When tantalum trichloride (space group C2/m) is calculated with optB88-vdW, the theoretical energy gap is 0.25 eV.
We ran MACE-MPA-0 (a learned potential that was trained on PBE), at its own relaxed structure and not DFT's on tetragonal potassium superoxide (space group I4/mmm) and found that its formation enthalpy is -0.81 eV/atom. Experimentally, it has a formation enthalpy of -284.5 kJ/mol (tetragonal, 298 K).
We ran BLYP on LiNb3O8 (space group P21/c) and found that its formation enthalpy is -2.79 eV/atom.
We ran optB86b-vdW on chromium germanium carbide MAX phase and found that its formation enthalpy is -0.13 eV/atom.
When zinc-blende indium antimonide is calculated with vdW-DF-cx, the a is 6.535 angstrom. When it is measured, a = 6.48 Å (300 K).
We ran optB86b-vdW on orthorhombic FeLuO$_3$ (space group Pnma) (remark: in its own antiferromagnetic order) and found that its magnetic moment is 0.00 Bohr magnetons per atom. Experiment gives it a saturation moment per atom of 0.0108 μB (orthoferrite, in a saturating field, weak ferromagnetic moment of canted antiferromagnet).
When RbTi$_2$P$_3$O$_{12}$ (space group R$\bar{3}$c) is calculated with vdW-DF-cx, Reuss's bound, as under hydrostatic pressure, the bulk modulus is 113 GPa. Experimentally, RbTi2P3O12 (R-3c) has a bulk modulus of 104 GPa (R-3c, single crystal, high-pressure single-crystal XRD).
We ran r2SCAN on Fe2P-type Pt$_2$Ge and found that its cohesive energy (E$_c$) is 5.44 eV/atom.
When InZr$_2$C MAX phase is calculated with vdW-DF2, the atomic volume is 19.6 Å³ per atom.
We ran MS2 on L12 trinickel silicide and found that its aggregate shear modulus is 118 GPa, its aggregate Young's modulus is 305 GPa, its Poisson's ratio of a randomly oriented polycrystal is 0.290, its elastic stiffness constant C$_{11}$ is 360 GPa, its elastic stiffness constant C$_{12}$ is 183 GPa and its elastic stiffness constant C$_{13}$ is 183 GPa. In the lab, it shows a Young's modulus of 139.3 GPa.
When antifluorite sodium telluride is calculated with r2SCAN, the a is 7.279 angstrom. Measurements on it find a = 7.329 Å (antifluorite).
When CsCl-type nitinol is calculated with OFR2, the atomic volume is 13.2 Å³ per atom. In the lab, TiNi (P21/m) shows a volume of 13.64 Å³/atom (diffraction).
When BeTe (space group F-43m) (on the r2SCAN structure) is calculated with r2SCANh, the theoretical energy gap is 2.84 eV. Experimentally, it has a band gap of 2.8 eV (zinc blende, 300 K, indirect, optical reflection).
We ran BLYP on EuIG (europium iron garnet) and found that its magnetic moment is 1.15 Bohr magnetons per atom. Measurements on it find a saturation moment per atom of 0.138 μB (garnet, 0 K).
When β-ruthenium tetraphosphide (space group P$\bar{1}$) is calculated with optB88-vdW, the formation enthalpy is -0.45 eV/atom.
When rhombohedral perovskite lanthanum aluminate is calculated with revPBE+D3, the elastic stiffness constant C$_{33}$ is 374 GPa, the elastic stiffness constant C$_{44}$ is 111 GPa and the elastic stiffness constant C$_{66}$ is 87.9 GPa. In experiments on it, the C33 is 411 GPa (Brillouin scattering and ultrasound), the C44 is 121 GPa (Brillouin scattering and ultrasound) and the C66 is 93 GPa (Brillouin scattering and ultrasound).
When α-cadmium phosphide is calculated with rVV10, the formation enthalpy is -0.05 eV/atom. As measured, it has a formation enthalpy of -24 kcal/mol.
When cobalt disulfide (space group Pa$\bar{3}$) is calculated with OFR2, the aggregate shear modulus is 75.1 GPa, the aggregate Young's modulus is 188 GPa, the Poisson's ratio of a randomly oriented polycrystal is 0.252, the elastic stiffness constant C$_{11}$ is 221 GPa, the elastic stiffness constant C$_{12}$ is 78.6 GPa and the elastic stiffness constant C$_{13}$ is 78.6 GPa.
When lead(II) oxide (space group P4/nmm) is calculated with PBE+D3, the formation enthalpy is -1.11 eV/atom. When it is measured, the formation enthalpy is -219 kJ/mol (α, tetragonal).
We ran rev-vdW-DF2 on Mn5Si3-type Y$_5$Si$_3$ and found that its atomic volume is 24.3 Å³ per atom.
When Fe$_2$BaSe$_3$ (space group Pnma) is calculated with revPBE (remark: in its own antiferromagnetic order), the magnetic moment is 0.00 Bohr magnetons per atom.
When heazlewoodite (nickel subsulfide) is calculated with revTPSS, the longitudinal elastic wave velocity is 6.03 km/s, the shear sound velocity is 3.15 km/s and the Debye temperature T$_D$ is 444 K.
When B1 yttrium antimonide is calculated with PBEsol, Reuss's bound at 300 K, on the crystal relaxed again in that, the bulk modulus is 63 GPa. When YSb (Fm-3m) is measured, the bulk modulus is 66 GPa (NaCl type).
We ran HSE06 on In$_2$Na$_2$GeS$_6$ (space group Cc) (r2SCAN+rVV10 optimized structure) and found that its theoretical minimum direct band gap is 3.39 eV. When In2Na2GeS6 (Cc) is measured, the band gap is 3.17 eV (powder, 298 K, UV-vis diffuse reflectance).